First-principles data

Q: What does PBE+U give for hexagonal Cr₂S₃O₉ [P6₃/m]?
A: The volume per atom is 14.0 Å³ per atom.

Task: estimate the mBJ result for rhombohedral InAlO₃ [R32] (remark: doubtful).
Answer: reciprocal of the direction-averaged inverse hole effective mass 1.473 m₀

Q: What does DFT-LDA give for trigonal GeBi₂Sb₂Te₇ [P3̄m1]?
A: The volume per atom is 30.8 Å³ per atom.

Task: estimate the GGA-PBE result for Al5As3Sb2 [R3m].
Answer: volume per atom 26.2 Å³ per atom

Task: estimate the GGA-PBEsol result for orthorhombic Cu₃Au₃Sn₂ [Amm2].
Answer: volume per atom 16.5 Å³ per atom

As measured, unstrained Cs2AgBiCl6 (Fm-3m) has a = 10.775 Å (powder X-ray diffraction at room temperature).
Task: estimate the r²SCAN result for Cs₂AgBiCl₆ double perovskite [Fm3̄m] ((111) plane strained biaxially by -3.6%).
Answer: length of lattice vector a 10.71 Å, ρ 4.322 g/cm3, average nearest-neighbor distance ⟨dNN⟩ 2.869 Å, minimum first-shell coordination distance d_min of Cl 2.662 Å, longest Cl–neighbour distance in the first coordination sphere 2.692 Å and out-of-plane strain ε⊥ for the (111) orientation 4.260 %

In the lab, Cu2ZnGeSe4 (I-4) shows a = 5.61 Å (X-ray diffraction). In the lab, Cu2ZnGeSe4 (tetragonal) shows a density of 5.54 g/cm³.
Q: What does GGA-PBEsol give for Cu2ZnGeSe4 [I-4]?
A: The length of lattice vector a is 5.572 Å, the lattice constant c is 11.08 Å, the ρ is 5.611 g/cm3, the average nearest-neighbor distance ⟨dNN⟩ is 2.392 Å, the minimum first-shell coordination distance d_min of Se is 2.376 Å and the longest Se–neighbour distance in the first coordination sphere is 2.438 Å.

Q: What does GGA-PBE give for rhombohedral CoNi₂Al [R3̄m]?
A: The density of states within about 0.2 eV of the Fermi energy is 0.973 states/eV per atom, the mean Fermi velocity ⟨vF⟩ is 2.882 10⁵ m/s, the spin polarisation near the Fermi level is -46.25 % and the maximum atom-resolved spin moment is 1.755 Bohr magnetons.

Task: estimate the GGA-PBE result for monoclinic V₂TaNbC₄ [C2/m].
Answer: density of states within about 0.2 eV of the Fermi energy 0.423 states/eV per atom

Q: What does GGA-PBE give for triclinic Hg₄S₂SeTe [P1] (P1 chemical order, 58% hetero-pairs)?
A: The volume per atom is 30.8 Å³ per atom.

Task: estimate the PET-OMAD-S (machine-learned potential) result for rhombohedral Hf₅Al₂C₃ [R3̄m].
Answer: volume per atom 15.5 Å³ per atom

Task: estimate the PET-OMat-S (machine-learned potential) result for monoclinic KScAu₂Al₂ [Cm].
Answer: formation energy from the elements -0.26 eV per atom

Q: What does SCAN give for orthorhombic Bi₂PbSnO₆ [Pmm2]?
A: The average electron effective mass is 0.62 m₀.

Task: estimate the GGA-PBEsol result for monoclinic Mg₃Cu₅O₈ [Pm].
Answer: average distance from the Cu site to its 4 nearest neighbors 1.943 Å

Task: estimate the DFT-LDA result for SnPb5C4Ge2 [P3m1] (at 2 GPa).
Answer: volume per atom 19.6 Å³ per atom

Task: estimate the GGA-PBEsol result for orthorhombic NiGe₂ [Cmce].
Answer: volume per atom 14.7 Å³ per atom

Task: estimate the GGA-PBEsol result for BaSrIrO4 [I4mm] (+1.2% biaxial strain in the (001) plane).
Answer: out-of-plane strain ε⊥ for the (001) orientation -0.663 %

Q: What does GGA-PBEsol give for orthorhombic LiFe₂ZnAs₂ [Pmma]?
A: The volume per atom is 13.9 Å³ per atom.

Task: estimate the GGA-PBE result for monoclinic Ga₆AsSb₅ [Cm].
Answer: volume per atom 28.9 Å³ per atom

Task: estimate the GGA-PBEsol result for NiAgSi4 [P4/mmm] (-2% biaxial strain in the (001) plane).
Answer: volume per atom 15.2 Å³ per atom

Task: estimate the GGA-PBEsol result for BaSrHf2O6 [Fm-3m] (remark: doubtful: it includes the strain energy of another functional's geometry).
Answer: total energy minus that of the P4/mmm configuration in which 33% of pairs are unlike 3.690 meV/atom

Q: What does GGA-PBE give for rhombohedral ordered Sn₀.₂Ge₀.₄Si₀.₄ [R3m] ((0001) plane strained biaxially by -1.2%)?
A: The volume per atom is 24.1 Å³ per atom.

Task: estimate the CHGNet 0.3.0 (machine-learned potential) result for tetragonal YCd₄PO₄ [P4/mmm].
Answer: volume per atom 16.8 Å³ per atom

Q: What does GGA-PBEsol give for orthorhombic SrYCo₄C₄ [F222] ((001) plane strained biaxially by -3%)?
A: The length of lattice vector a is 5.628 Å, the lattice constant b is 8.376 Å, the lattice constant c is 9.261 Å, the ρ is 7.004 g/cm3, the average nearest-neighbor distance ⟨dNN⟩ is 2.037 Å and the minimum first-shell coordination distance d_min of C is 1.868 Å.

Q: What does GGA-PBEsol give for orthorhombic ordered MnSe₀.₅Te₀.₅ [C222] (under uniaxial strain of +2% in the [001] direction)?
A: The volume per atom is 25.7 Å³ per atom.

Q: What does PBE+D3 give for trigonal AgCuAl₂ [P3m1]?
A: The density of states within about 0.2 eV of the Fermi energy is 0.268 states/eV per atom and the mean Fermi velocity ⟨vF⟩ is 8.641 10⁵ m/s.

Q: What does r²SCAN give for tetragonal ordered GaP₀.₅As₀.₅ [P4̄m2]?
A: The elastic Debye temperature θD is 395.0 K.

In the lab, LiNbO3 (R3c) shows a volume of 10.62 Å³/atom (300 K, diffraction).
Task: estimate the GGA-PBE result for monoclinic LiNbO₃ [C2/m].
Answer: volume per atom 12.6 Å³ per atom

Q: What does MACE-MPA-0 (machine-learned potential) give for trigonal ordered Sn₀.₅Si₀.₅C [P3m1] (+2.4% (0001) biaxial strain, out-of-plane dimension fixed)?
A: The E_strain is 17.69 meV/atom and the mean in-plane normal stress in the tension-positive convention is 8.312 GPa.

Task: estimate the MACE-MPA-0 (machine-learned potential) result for cubic KSrNbSbO₆ [F4̄3m].
Answer: frequency of the lowest Γ-point optical mode (negative values denote imaginary frequencies) -124.0 1/cm

Task: estimate the GGA-PBE result for trigonal ordered Ga₀.₅Al₀.₅N [P3m1] ((112̄0) plane strained biaxially by -1.6%).
Answer: volume per atom 11.0 Å³ per atom

Q: What does rev-vdW-DF2 give for trigonal Ti₂MoS₂Se₄ [P3m1]?
A: The density of states within about 0.2 eV of the Fermi energy is 0.315 states/eV per atom.